According to DFT-LDA, ScGa2AlO6 in Cm (+3% biaxial strain in the (001) plane) has a me* of 0.35 mₑ. According to TPSS, Nb₂SiAs in P6₃/mmc has a D(E) averaged from about 0.2 eV below to about 0.2 eV above EF of 0.417 states/eV per atom. According to DFT (PBE), TiSiC₂ in Cm (constrained to the HfSiC₂ lattice) has a calculated Eg of 0.89 eV. At the r2SCAN meta-GGA level, TaVSi₂ in R3̄m shows an atomic volume of 15.6 Å3/atom. According to PET-MAD-S 1.6 (machine-learned potential), chalcopyrite AgAlSe₂ in I4̄2d ((110) biaxial strain, ε∥ = +3%, ε⊥ = 0) has a softest optical mode frequency at q = 0 (negative if unstable) of 38.08 1/cm. At the DFT (PBE) level, Ga₅InN₆ in P3m1 (biaxial ε∥ = -0.5%, (0001) plane) shows an atomic volume of 12.3 Å3/atom. According to MEAM (force field), MnFe₄Ni₁₁ in Cm ((010) biaxial strain, ε∥ = +2.4%, ε⊥ = 0) has a strain energy per atom of 14.76 meV/atom and an average of the two in-plane principal stresses (tension taken as positive) of 8.199 GPa. According to RPBE, ordered Si₀.₅Ge₀.₅ in P6̄m2 has a c33 of 162.3 GPa, a c44 of 45.03 GPa, a polycrystalline Poisson's ratio ν (Hill average) of 0.201, an empirical Vickers hardness estimate of 7.908 GPa, an isotropic aggregate VP of 6.141 km/s and a transverse elastic wave velocity in the polycrystal of 3.758 km/s. According to r2SCAN meta-GGA, MgFBr in P6₃/mmc has a reciprocal of the direction-averaged inverse hole effective mass of 1.647 mₑ. According to r2SCAN meta-GGA, ZrVC₂ in C2/m (+1.6% uniaxial deformation along [100]) has an a of 10.58 angstrom, a b lattice parameter of 3.138 angstrom, a c-axis lattice parameter of 5.404 angstrom, a mass density of 6.233 g/cc, a mean NN distance of 2.177 angstrom and a distance from C to its farthest first-shell neighbor of 2.335 angstrom. At the DFT (PBEsol) level, NiCoSi₂ in P4/mmm (constrained to the RuCoSi₂ lattice) shows a D(E) averaged from about 0.2 eV below to about 0.2 eV above EF of 0.653 states/eV per atom and an average band velocity magnitude at EF of 3.824 10⁵ m/s. At the DFT (PBEsol) level, a two-dimensional crystal of WSeTe (remark: doubtful) shows an IP of 5.34 eV. According to DFT (PBE), Tm₂Dy₂Ni₄Sn₇ in I4/mmm has an atomic volume of 20.6 Å3/atom. In experiments on unstrained In2O3 (cubic, Ia-3), the electron mass is 0.3 m_e. At the r2SCAN meta-GGA level, corundum-type In2O3 in R-3c (+1.5% shear strain between [1-100] and [0001]) shows a me* of 0.19 mₑ. When SnO2 (P42/mnm) is measured, the C33 is 449.6 GPa (single crystal), the C44 is 103 GPa (single crystal, ultrasonic pulse superposition), the Poisson's ratio is 0.291 (polycrystal, 293 K), the longitudinal speed of sound is 6.95 km/s (cassiterite), the transverse speed of sound is 3.81 km/s and the Debye temperature is 570 K. At the DFT (PBE) level, rutile SnO₂ in P4₂/mnm shows a c33 of 383.6 GPa, a c44 of 86.71 GPa, a polycrystalline Poisson's ratio ν (Hill average) of 0.289, an isotropic aggregate VP of 6.594 km/s, a transverse elastic wave velocity in the polycrystal of 3.592 km/s and a Debye temperature from elastic constants of 514.2 K. When CdSe (P63mc) is measured, the band gap is 1.73 eV (bulk). According to PBEsol+D3(BJ), wurtzite CdSe in P6₃mc has a calculated min. direct gap of 0.783 eV. At the r²SCAN0 level, LaZnSbO in P4/nmm shows a calculated min. direct gap of 1.583 eV. According to PET-OMAD-S (machine-learned potential), Ag₂SeBr₆ in Fm3̄m has a softest optical mode frequency at q = 0 (negative if unstable) of -88.21 1/cm. According to DFT (PBE), PbVO₂S in P4/mmm (pressure: 6 GPa) has a relative volume change of -4.842 %. As measured, unstrained GeO2 (rutile, P42/mnm) has a band gap of 4.68 eV (10 K, optical absorption). At the HSE06@PBE level, GeO₂ in C2/c (biaxial ε∥ = +1%, (001) plane) shows a calculated min. direct gap of 5.496 eV. At the DFT (PBEsol) level, Ta₄C₃N in Fmm2 (+2.25% shear deformation between [100] and [010]) shows a mean NN distance of 2.215 angstrom, a minimum first-shell distance around N of 2.216 angstrom and a distance from N to its farthest first-shell neighbor of 2.267 angstrom. According to DFT-LDA, CoCuSi2 in Pmc21 (+2.25% biaxial strain in the (001) plane) has a calculated Eg of 0.00 eV. According to MACE-MPA-0 (machine-learned potential), ZrMoN₂ in P3̄m1 (+1% uniaxial deformation along [11̄00]) has a strain energy per atom of 0.861 meV/atom and a stress along the uniaxial loading direction (positive for tension) of 2.378 GPa. At the DFT (PBE) level, Ta₂CN in Cm (remark: doubtful: it includes the strain energy of another functional's geometry) shows a configurational energy relative to the ordered Imm2 structure containing 62% unlike pairs of -1.431 meV/atom. At the DFT (PBEsol) level, TaReS₂Te₂ in Imm2 (biaxial ε∥ = -1.5%, (010) plane) shows an atomic volume of 21.9 Å3/atom. At the optB88-vdW level, a two-dimensional crystal of PbSe shows an IP of 4.70 eV. According to rigid-ion Morse (force field), ordered ZnSn₀.₅Si₀.₅O₃ in R3 has a bulk modulus B of 218 GPa. According to DFT (PBEsol), HfZr₂CN₂ in P3̄m1 has a ρ0λ along c of 11.01 10⁻¹⁶ Ω m². At the PBE+D3(BJ) level, AsSbSe₂Te in R3m (remark: doubtful: the gap is so narrow that the bands may be inverted) shows a reciprocal of the direction-averaged inverse hole effective mass of 0.119 mₑ. At the DFT (PBE) level, MgRuP₂ in R3m (pressure: 2 GPa) shows a relative volume change of -2.309 %. At the DFT (PBE) level, Sc₂InGa₃N₆ in Amm2 shows a me* of 0.13 mₑ. At the r²SCAN+rVV10 level, MgPt in Pm3̄m (remark: doubtful: it includes the strain energy of another functional's geometry) shows an energy relative to the P213 phase of -137.8 meV/atom.